First-principles data

crystal; space group; case; experiment; theory; result
Bi2GeO5; Cmc21, orthorhombic; -; Bi2GeO5 (orthorhombic, Cmc21): optical gap 3.35 eV (powder, nanostructure, from absorption edge near 370 nm, nanosheet microflowers, UV-vis diffuse reflectance); rev-vdW-DF2; computed minimum direct band gap 2.606 eV
SnFeNbLi; F-43m, cubic; (001) biaxial strain, ε = -0.5%; -; r2SCANh; computed minimum direct band gap 1.916 eV
rhombohedral FeBiO3; R3c, rhombohedral; +2% (11-20) biaxial strain, out-of-plane dimension fixed; unstrained FeBiO3 (rhombohedrally distorted perovskite, R3c): ordered moment 4.11 μB (single crystal, for Fe); HSE; "computed minimum direct band gap 3.671 eV; maximum local spin moment 4.068 Bohr magnetons; ΔE vs. the undeformed cell 5.825 meV atom⁻¹; direction-averaged in-plane stress σip (positive for tension) 3.580 GPa"
SiGe; P63mc, hexagonal; -; -; r2SCAN0; computed minimum direct band gap 2.397 eV
tetragonal TiCaO3; -; +2.4% strain along the [100] axis, no transverse cell relaxation; unstrained TiCaO3 (orthorhombic perovskite, Pnma): smallest direct gap 3.5 eV (Gamma-Gamma, approximate); HSE; "computed minimum direct band gap 3.732 eV; ΔE vs. the undeformed cell 5.537 meV atom⁻¹; uniaxial tensile stress (negative in compression) 7.113 GPa"
C4H12Br6O4Ta2; P-1, triclinic; (001) biaxial strain, ε = -4.5%; -; vdW-DF-C09; computed minimum direct band gap 2.468 eV
ZrSiO4; R-3m, rhombohedral; -; -; PBE0@PBE; computed minimum direct band gap 4.013 eV
MgHg2STe2; Cm; at 2 GPa; -; r²SCAN; computed minimum direct band gap 0.539 eV